Calculated properties

Hf$_{2}$BiLiO$_{6}$ (space group C2/m), (001) biaxial strain, ε = -0.8% by HSE06@PBE => theoretical smallest direct gap 4.253 eV
Si2GeSn (space group P3m1), -3% biaxial strain in the (0001) plane by rVV10 => theoretical band gap 0.0 eV
Bi$_{3}$Ga$_{2}$In (space group P3m1), (10$\bar{1}$0) biaxial strain, ε = +1.5% by PBE => density of states within about 0.2 eV of the Fermi level 0.145 states/eV per atom, energy relative to the unstrained cell 2.481 meV/atom, mean in-plane stress, positive in tension 0.860 GPa
AlBP$_{2}$ (space group P$\bar{6}$m2) by PET-MAD-S 1.6 (machine-learned potential) (remark: doubtful: it includes the strain energy of another functional's geometry) => formation energy 0.4 eV/atom
ordered Ta$_{0.5}$Nb$_{0.5}$Cr$_{2}$ (space group F$\bar{4}$3m) by r2SCAN (remark: doubtful: it includes the strain energy of another functional's geometry) => formation energy 0.1 eV/atom
MnLi$_{2}$N$_{2}$ (space group P$\bar{3}$m1), uniaxially strained by -1.5% along [1$\bar{1}$00] by PBEsol => volume 8 Å³/atom
ordered Zn$_{0.5}$Cd$_{0.5}$Se (space group P3m1) by HSE06 => theoretical band gap 1.8 eV; vs measured: Zn0.5Cd0.5Se (alloy, F-43m): band gap = 2.1 eV (experimental value quoted from Adachi's 2009 compilation)
SnPtLa$_{2}$O$_{6}$ (space group R$\bar{3}$) by SevenNet-0 (machine-learned potential) => volume 14 Å³/atom
KNa4MnO4 (space group Pmn21) by PBE+U => formation energy -1.7 eV/atom
PtAg$_{3}$ (space group Pm$\bar{3}$m), (001) biaxial strain, ε = +0.75% by EAM (force field) => energy relative to the unstrained cell 0.654 meV/atom, mean in-plane stress, positive in tension 0.856 GPa
ordered Ga$_{0.5}$Al$_{0.5}$N (space group P3m1), (0001) biaxial strain, ε = -2% by PBE+D3(BJ) => theoretical smallest direct gap 2.988 eV
cubic Ca$_{3}$NAs, in the Ca$_{3}$NP lattice by LDA (remark: without LO-TO splitting) => highest zone-center phonon frequency 405 cm-1
spinel CdAl2O4 (space group Fd-3m) by PBE (remark: doubtful) => hole mass (harmonic mean over directions) 0.732 m_e
PbHfBa$_{2}$O$_{6}$ (space group P4/mmm), uniaxially strained by -1.2% along [001] by r2SCAN (remark: doubtful) => hole mass (harmonic mean over directions) 0.587 m_e
gallium(II) sulfide (GaS), 2D form by HSE06@PBE => electron affinity 3.5 eV
MgScGaO4 (space group R3m) by PBE => mean electron effective mass 0.42 m_e
MgB$_{2}$Br$_{8}$ (space group P$\bar{3}$m1), 4 GPa by LDA => theoretical band gap 1.3 eV
ordered W$_{0.5}$Mo$_{0.5}$O$_{3}$ (space group Imma) by PET-MAD-S 1.6 (machine-learned potential) (remark: without LO-TO splitting) => highest zone-center phonon frequency 1006 cm-1
scandia (Sc$_{2}$O$_{3}$) (space group R3m) by rigid-ion Morse (force field) (remark: without LO-TO splitting) => highest zone-center phonon frequency 849 cm-1; vs measured: Sc2O3 (Ia-3): highest zone-centre phonon = 669 cm⁻¹ (powder, Raman)
Pd$_{5}$CoFe$_{6}$ (space group P4/mmm) by MACE-MPA-0 (machine-learned potential) => volume 14 Å³/atom
ZrTiPd2Si4 (space group Pm) by r2SCAN => shortest distance from Ti to its first shell of neighbours 2.587 Å, longest distance from Ti to its first shell of neighbours 2.723 Å
YScLa$_{2}$O$_{6}$ (space group P4/mmm) by PBE => density 5.684 g/cm³, mean distance to the nearest neighbour 2.237 Å, lattice constant a 4.210 Å, lattice constant c 8.369 Å, mean distance from the Y site to its 6 nearest neighbours 2.129 Å
ReNbS$_{4}$ (space group P$\bar{6}$m2) by LDA => density of states within about 0.2 eV of the Fermi level 0.754 states/eV per atom
ilmenite-type LN (space group R$\bar{3}$) by PBEsol (remark: doubtful: it includes the strain energy of another functional's geometry) => energy relative to the R-3c structure -5.15 meV/atom